Computed values

Experiment gives Sr (Fm-3m) a = 6.05 Å (fcc). Calculations on face-centered cubic Sr with r2SCANh yield a unit-cell parameter a of 6.132 Å.
Calculations on CsInTe2 in C2/c (r2SCAN+rVV10 optimized structure) with DFT-HSE06 yield a computed smallest direct band-gap energy Eg,dir of 2.31 eV.
As measured, Cu2MnAl (Fm-3m) has a volume of 13.17 Å³/atom (diffraction). Calculations on Cu2MnAl Heusler alloy with DFT-PBE yield a volume per atom of 13.0 Å³/atom.
Experimentally, ScRh (Pm-3m) has a formation enthalpy of -189 kJ/mol. With PBE+D3, we obtain for B2 ScRh a heat of formation of -1.05 eV per atom.
In the lab, FeF2 (P42/mnm) shows a C33 of 184 GPa (1.5 K). Calculations on rutile FeF2 in P4_2/mnm with DFT-HSE06 yield a second-order elastic constant C33 of 168 GPa, a second-order elastic constant C44 of 35.0 GPa and a second-order elastic constant C66 of 78.7 GPa.
In the lab, BaF2 (Fm-3m) shows a C44 of 25.68 GPa (single crystal, 298 K). With DFT (LDA), we obtain for fluorite-type BaF2 a second-order elastic constant C33 of 106 GPa, a second-order elastic constant C44 of 29.1 GPa and a second-order elastic constant C66 of 29.1 GPa.
When Nb3Ir (Pm-3n) is measured, a = 5.139 Å (A15). With AM05, we obtain for Nb3Ir in Pm-3n a unit-cell parameter a of 5.103 Å.
Calculations on FeV2O4 in Fd-3m with r2SCAN+rVV10 yield a K0 of 207 GPa.
Experiment gives Ti (P63/mmc) a volume of 17.64 Å³/atom (diffraction). With DFT-PBEsol, we obtain for hexagonal close-packed Ti a volume per atom of 16.7 Å³/atom.
In experiments on CuHg(SeO3)2 (P21/c), the volume is 14.51 Å³/atom (293 K, diffraction). With vdW-DF-cx, we obtain for CuHg(SeO3)2 in P21/c a volume per atom of 14.6 Å³/atom.
Calculations on RbPSe6 in Pca21 with MS2 yield a heat of formation of -0.38 eV per atom.
In the lab, ZnCo2O4 (Fd-3m) shows a highest zone-centre phonon of 717.8 cm⁻¹ (film, resonance Raman). With r2SCAN0, we obtain for ZnCo2O4 in Fd-3m (remark: without LO-TO splitting) an ω_max(Γ) of 779 cm^-1.
When RhAs3 (Im-3) is measured, the bulk modulus is 130 GPa (skutterudite). With r2SCANh, we obtain for skutterudite RhAs3 a K0 of 134 GPa.
When Ru (P63/mmc) is measured, the longitudinal speed of sound is 6.78 km/s (single crystal, 295 K), the transverse speed of sound is 3668 m/s (polycrystal, 293 K) and the Debye temperature is 580 K (A3). With BLYP, we obtain for hexagonal close-packed Ru a longitudinal acoustic velocity (vL) of 6.48 km/s, a speed of sound (shear) of 3.75 km/s and a Debye temperature θD of 509 K.
Experimentally, PrLuSe3 (Cmcm) has a volume of 25.67 Å³/atom (193 K, diffraction). Calculations on PrLuSe3 in Cmcm with DFT (LDA) yield a volume per atom of 24.7 Å³/atom.
Experimentally, CeAl2 (Fd-3m) has a volume of 21.74 Å³/atom (diffraction). Calculations on cubic Laves phase CeAl2 with SCAN yield a volume per atom of 20.8 Å³/atom.
Measurements on NbIr (P4/mmm) find a bulk modulus of 301 GPa (CuAu type). With DFT-r2SCAN, we obtain for L10 NbIr a K0 of 276 GPa.
Calculations on In(OH)3 in R-3 with DFT-r2SCAN yield a unit-cell parameter a of 11.317 Å and a unit cell dimension c of 6.858 Å.
When BaMn2P2 (I4/mmm) is measured, the volume is 21.29 Å³/atom (diffraction). Calculations on BaMn2P2 in I4/mmm with vdW-DF3-opt2 yield a volume per atom of 18.1 Å³/atom.
Calculations on YSi2 in P6/mmm with BEEF-vdW yield a heat of formation of -0.50 eV per atom.
Experiment gives TbN (Fm-3m) a bulk modulus of 176 GPa (high-pressure X-ray powder diffraction to 43 GPa). With AM05, we obtain for TbN in Fm-3m a K0 of 171 GPa.
With QSGW with the vertex, we obtain for CaZn2P2 in P-3m1 (r2SCAN-optimized structure) a computed Eg of 1.83 eV.
In the lab, NdGaO3 (Pnma) shows a volume of 11.44 Å³/atom (diffraction). With AM05, we obtain for orthorhombic NdGaO3 a volume per atom of 11.6 Å³/atom.
In experiments on SrPbO3 (Pnma), the formation enthalpy is -949.4 kJ/mol (powder, 298.15 K, isoperibol solution calorimetry in 6M HCl). With LAK, we obtain for orthorhombic perovskite SrPbO3 a heat of formation of -1.90 eV per atom.
When PrAs (Fm-3m) is measured, the volume is 26.96 Å³/atom (diffraction). Calculations on PrAs in Fm-3m with revPBE yield a volume per atom of 28.8 Å³/atom.
Experiment gives CuInTe2 (I-42d) a volume of 29.33 Å³/atom (diffraction). With DFT-r2SCAN, we obtain for CuInTe2 in I-42d a volume per atom of 30.4 Å³/atom.
With DFT-r2SCAN, we obtain for cubic Laves phase LuAl2 in Fd-3m a volume per atom of 19.1 Å³/atom.
Measurements on Tl2Ba2CaCu2O8 (I4/mmm) find a = 3.855, c = 29.318 Å (O8+delta). Calculations on Tl-2212 (Tl2Ba2CaCu2O8) with B3LYP yield a unit-cell parameter a of 3.909 Å and a unit cell dimension c of 30.446 Å.
With vdW-DF2, we obtain for wolframite-type MgWO4 in P2/c an isotropic shear modulus of 55.3 GPa, an orientation-averaged Young's modulus of 145 GPa, a Poisson's ratio (polycrystalline average) of 0.314, a second-order elastic constant C11 of 206 GPa, a second-order elastic constant C12 of 84.4 GPa and a second-order elastic constant C13 of 88.1 GPa.
As measured, LuPd3 (Pm-3m) has a = 4.036 Å (diffraction). Calculations on LuPd3 in Pm-3m with DFT-HSE06 yield a unit-cell parameter a of 4.066 Å.
Experimentally, CaWO4 (I41/a) has a = 5.242, c = 11.372 Å (scheelite, 298 K, X-ray diffraction). Calculations on CaWO4 in I4_1/a with PBE0 yield a unit-cell parameter a of 5.259 Å and a unit cell dimension c of 11.399 Å.
Calculations on BaV6O11 in P6_3/mmc with PET-OMat, Reuss's bound at 300 K, on a structure that the potential relaxed and DFT didn't yield a K0 of 154 GPa.